Simulation summary

[PBEsol] Ti2Cl3Br3, atomically thin sheet, biaxial in-plane strain ε = +1%: max. atomic spin moment ms = 0.733 μ_B, E(ε) − E(0) = 0.273 meV/atom, mean normal membrane stress (tension positive) = 0.376 N/m
[r2SCAN] CrCsSiO4 (No. 62): max. atomic spin moment ms = 2.780 μ_B
[rVV10] VTe (Cmcm): max. atomic spin moment ms = 1.892 μ_B
[LDA] MnTiO4 (Cmmm), +1.6% biaxial strain in the (100) plane: max. atomic spin moment ms = 2.495 μ_B, E(ε) − E(0) = 8.723 meV/atom, average in-plane stress (σxx + σyy)/2 (tensile > 0) = 9.373 GPa
[PBEsol] TiAgCs2F6 (No. 225), in the Rb2AgTiF6 lattice: max. atomic spin moment ms = 0.884 μ_B
[HSE03] CuInSn2O6 (Amm2): max. atomic spin moment ms = 0.041 μ_B
[revTPSS] TaVO4 (No. 109): max. atomic spin moment ms = 1.751 μ_B
[PBEsol] MnPS3, atomically thin sheet (remark: not the ground state): max. atomic spin moment ms = 4.038 μ_B
[PBEsol] CrCuO2 (No. 12): max. atomic spin moment ms = 2.733 μ_B [expt.: CrCuO2 (R-3m): ordered moment 2.8 μB (for Cr, give or take 0.2, the largest moment of an elliptical helix, at 5 K, by neutron diffraction, on a single crystal)]
[WC] ErSb (No. 225), in the ErAs lattice: max. atomic spin moment ms = 2.594 μ_B [expt.: unstrained ErSb (NaCl type): ordered moment 7 μB (for Er, low temperature, neutron diffraction)]
[r2SCAN] NbTi2HfO8 (No. 65): max. atomic spin moment ms = 0.333 μ_B
[PBE] Mn2CaAs2 (No. 164), +1% (0001) biaxial strain: max. atomic spin moment ms = 3.675 μ_B, E(ε) − E(0) = 1.221 meV/atom, average in-plane stress (σxx + σyy)/2 (tensile > 0) = 1.101 GPa
[r2SCAN] FeRbF4 (No. 123): max. atomic spin moment ms = 3.945 μ_B
[PBEsol] MnCsI3 (No. 194), +2% (0001) biaxial strain: max. atomic spin moment ms = 4.322 μ_B [expt.: unstrained MnCsI3 (P63/mmc): ordered moment 3.7 μB (powder, for Mn, neutron diffraction)]
[r2SCAN] V2CuAs2O10 (No. 14): max. atomic spin moment ms = 1.020 μ_B
[PBEsol] Ti2SrB2O7 (No. 155), under uniaxial strain of +3% in the [11-20] direction, other dimensions fixed: max. atomic spin moment ms = 0.876 μ_B, E(ε) − E(0) = 5.056 meV/atom, uniaxial stress (tension positive) = 3.696 GPa
[PBE] NbVBa2O6 (No. 123), uniaxial [001] strain of +1.5% (remark: doubtful): max. atomic spin moment ms = 1.378 μ_B
[PBE+U] Cr3MoSr4O12 (No. 123): max. atomic spin moment ms = 2.850 μ_B
[PBE] Co2ReSi7 (No. 63): max. atomic spin moment ms = 0.000 μ_B
[PBEsol+D3] BiPrSe2Cl2 (No. 99): max. atomic spin moment ms = 2.231 μ_B
[AM05] Ru2CaSrO6 (No. 38), under uniaxial strain of +1.6% in the [001] direction, other dimensions fixed (remark: doubtful): max. atomic spin moment ms = 0.000 μ_B
[LDA] Fe3Y (No. 166), uniaxial [0001] strain of +1.5% (remark: doubtful: the result may owe much to the strain of another method's geometry): max. atomic spin moment ms = 2.228 μ_B [expt.: unstrained Fe3Y (R-3m): ordered moment 1.77 μB (polycrystal, for Fe, 2 K, mean over Fe sites)]
[PBEsol] BaMnO3 (P63cm), -0.5% uniaxial strain along [0001]: max. atomic spin moment ms = 2.695 μ_B, E(ε) − E(0) = 0.316 meV/atom, uniaxial stress (tension positive) = -1.093 GPa [expt.: BaMnO3 (P63cm): ordered moment 1.31 μB (for Mn, at 1.7 K, by neutron diffraction, on a powder)]
[PBEsol] monoclinic WNiO4, uniaxial [001] strain of -2.4%: max. atomic spin moment ms = 1.506 μ_B, E(ε) − E(0) = 4.765 meV/atom, uniaxial stress (tension positive) = -5.848 GPa [expt.: WNiO4 (P2/c): ordered moment 2.25 μB (for Ni, by neutron diffraction, on a single crystal)]